Simulation summary

HSE06+D3(BJ) gives a neutral Te-on-I antisite in Ga2Te2BrI (space group Cm) (36-atom cell) a computed largest energy gap near the Fermi level of 1.059 eV, a computed energy separation between the highest filled and lowest empty states of 1.059 eV, a net magnetic moment of the simulation cell (spin only) of 1 μB and a largest single-site spin moment (m_max) of 0.563 μB. r2SCAN50 gives ordered In0.625Ga0.375P0.125As0.875 (space group Pmm2) a computed largest energy gap near the Fermi level of 2.764 eV and a computed energy separation between the highest filled and lowest empty states of 2.764 eV. hybrid DFT (HSE06) predicts that Al5InP6 (space group C222) has a computed largest energy gap near the Fermi level of 2.326 eV and a computed energy separation between the highest filled and lowest empty states of 2.326 eV. hybrid DFT (HSE06) predicts that the Sn_Ge defect in Sr3GeN3 (space group R-3) (1 out of 6) (remark: doubtful) has a computed largest energy gap near the Fermi level of 0.861 eV. hybrid DFT (HSE06) gives the v_Mg^{×} defect in ordered Mg0.25Cd0.5Zn0.25O (space group P1) (periodic cell with 32 atoms) (remark: doubtful) a computed largest energy gap near the Fermi level of 0.940 eV. GW (G0W0 from r2SCAN) predicts that the As_Sb defect in ordered In0.5Al0.5P0.5Sb0.5 (space group P222_1) (As doping level: 6.25%) (remark: doubtful: differences from other cells or methods may come from unequal k-meshes, smearings or other settings) has a computed largest energy gap near the Fermi level of 0.908 eV and a computed energy separation between the highest filled and lowest empty states of 0.908 eV. r2SCAN+D3(BJ) predicts that the Br_O defect (next to 2 Sc and 1 Ta) in wolframite-type scandium tantalate (1 out of 16) has a computed largest energy gap near the Fermi level of 2.744 eV and a computed energy separation between the highest filled and lowest empty states of 0.870 eV. TASK gives I substituting for S (site 1 of 3) in AgCd2GaS4 (space group Pmn21) (1 in 16) a computed largest energy gap near the Fermi level of 2.359 eV and a computed energy separation between the highest filled and lowest empty states of 0.000 eV. Measurements on undoped AgCd2GaS4 (orthorhombic, Pmn21) find an optical gap of 2.15 eV (300 K). HSE06+D3(BJ) predicts that the Pt_S^{×} defect (site 2 of 4) in Pt2SnZrS8 (space group P-3m1) (periodic cell with 36 atoms) has a computed largest energy gap near the Fermi level of 1.194 eV and a computed energy separation between the highest filled and lowest empty states of 1.194 eV. r2SCAN+rVV10 gives the Ag_Mg defect in AuMgF5 (space group P-1) (1 out of 4) a computed largest energy gap near the Fermi level of 1.163 eV and a computed energy separation between the highest filled and lowest empty states of 1.163 eV. hybrid DFT (HSE06) gives YScIn2N4 (space group P21/m) a computed largest energy gap near the Fermi level of 2.234 eV and a computed energy separation between the highest filled and lowest empty states of 2.234 eV. B1WC predicts that a neutral In-on-Ga antisite in MgInGaTe4 (space group I-4) (35-atom cell) has a computed largest energy gap near the Fermi level of 2.166 eV and a computed energy separation between the highest filled and lowest empty states of 2.166 eV. MN15-L gives TlLiSSe (space group I2_12_12_1) a computed largest energy gap near the Fermi level of 1.526 eV and a computed energy separation between the highest filled and lowest empty states of 1.526 eV. hybrid DFT (HSE06) predicts that the Cl_Se defect (4-fold site) in SnSr2Se4 (space group Ama2) (1 out of 16) has a computed largest energy gap near the Fermi level of 1.685 eV and a computed energy separation between the highest filled and lowest empty states of 0.000 eV. DFT (LDA) gives Ba substituting for Cs in Cs2AuH5 (space group I4mm) (1 in 8) a computed largest energy gap near the Fermi level of 1.038 eV and a computed energy separation between the highest filled and lowest empty states of 0.000 eV. DD-r2SCANH predicts that the v_Mg^{×} defect (site 1 of 3) in ordered Mg0.5Cd0.5S (space group P3m1) (periodic cell with 48 atoms) has a computed largest energy gap near the Fermi level of 1.790 eV, a computed energy separation between the highest filled and lowest empty states of 1.471 eV, a net magnetic moment of the simulation cell (spin only) of 2 μB and a largest single-site spin moment (m_max) of 0.410 μB. hybrid DFT (HSE06) gives the Cl_S defect in Na2HSI (space group P2_1/m) (1 out of 8) a computed largest energy gap near the Fermi level of 2.567 eV, a computed energy separation between the highest filled and lowest empty states of 2.567 eV and a net magnetic moment of the simulation cell (spin only) of 1 μB. HSEsol predicts that the Nb_i^{×} defect in ordered ScTa0.5Nb0.5O4 (space group P2) (periodic cell with 24 atoms) has a computed largest energy gap near the Fermi level of 2.592 eV, a computed energy separation between the highest filled and lowest empty states of 0.860 eV, a net magnetic moment of the simulation cell (spin only) of 1 μB and a largest single-site spin moment (m_max) of 1.149 μB. hybrid DFT (HSE06) gives Cs substituting for Rb in α-RbN3 (space group I4/mcm) (1 in 8) a computed largest energy gap near the Fermi level of 5.504 eV and a computed energy separation between the highest filled and lowest empty states of 5.504 eV. DFT (PBEsol) gives a neutral H interstitial in InCrO3 (space group R-3) (40-atom cell) (remark: doubtful: the moment doesn't fit the electron count, so bands are partly filled on this k-mesh) a computed largest energy gap near the Fermi level of 0.453 eV and a computed energy separation between the highest filled and lowest empty states of 0.000 eV. rev-vdW-DF2 predicts that the v_P^{×} defect in Au3Na2KP2 (space group R-3m) (periodic cell with 32 atoms) has a computed largest energy gap near the Fermi level of 0.243 eV and a computed energy separation between the highest filled and lowest empty states of 0.000 eV. HSEsol gives F substituting for Cl in Cu2Te2O5Cl2 (space group P-4) (1 in 8) (remark: not the ground state) a computed largest energy gap near the Fermi level of 3.041 eV, a computed energy separation between the highest filled and lowest empty states of 3.041 eV, a net magnetic moment of the simulation cell (spin only) of 8 μB and a largest single-site spin moment (m_max) of 0.764 μB. sX-LDA gives the v_O^{×} defect (site 2 of 8) in ordered Mg0.625Zn0.375O (space group Pm) (periodic cell with 32 atoms) a computed largest energy gap near the Fermi level of 2.429 eV and a computed energy separation between the highest filled and lowest empty states of 2.429 eV. r2SCAN+D3(BJ) predicts that the Bi_S defect in La2SrS2F4 (space group I4/mmm) (1 out of 8) (remark: doubtful) has a computed largest energy gap near the Fermi level of 0.745 eV. HSEsol gives pseudobrookite-type magnesium dititanate a computed largest energy gap near the Fermi level of 4.471 eV and a computed energy separation between the highest filled and lowest empty states of 4.471 eV. As measured, it has a band gap of 3.6 eV (298 K). TASK gives GaS (space group R-3m) a computed largest energy gap near the Fermi level of 2.663 eV and a computed energy separation between the highest filled and lowest empty states of 2.663 eV. When GaS (3-layer polytype, R-3m) is measured, the band gap is 2.55 eV (film, room-temperature photoluminescence). HISS gives FeLiCsS2 (space group Cmme) a computed largest energy gap near the Fermi level of 3.071 eV, a computed energy separation between the highest filled and lowest empty states of 3.071 eV and a largest single-site spin moment (m_max) of 3.595 μB. DFT (LDA) gives a neutral Al vacancy (site 1 of 4) in Ga2Al4P3As3 (space group Pm) (24-atom cell) a computed largest energy gap near the Fermi level of 1.058 eV and a computed energy separation between the highest filled and lowest empty states of 0.000 eV. hybrid DFT (HSE06) predicts that coesite (silica) has a computed largest energy gap near the Fermi level of 7.722 eV and a computed energy separation between the highest filled and lowest empty states of 7.722 eV. In the lab, SiO2 (phase not stated) shows a band gap of 9.0 eV (indirect). RS-DDH gives TlAgCs2F6 (space group Fm-3m) (remark: doubtful) a computed largest energy gap near the Fermi level of 3.108 eV. WC gives Si substituting for Ga in Rb3GaF6 (space group P-1) (1 in 4) a computed largest energy gap near the Fermi level of 5.722 eV and a computed energy separation between the highest filled and lowest empty states of 0.000 eV. HSE06+D3(BJ) predicts that the v_In^{×} defect (site 2 of 4) in ordered In0.5Ga0.5Se0.875Te0.125 (space group P1) (periodic cell with 32 atoms) has a computed largest energy gap near the Fermi level of 0.884 eV and a computed energy separation between the highest filled and lowest empty states of 0.000 eV.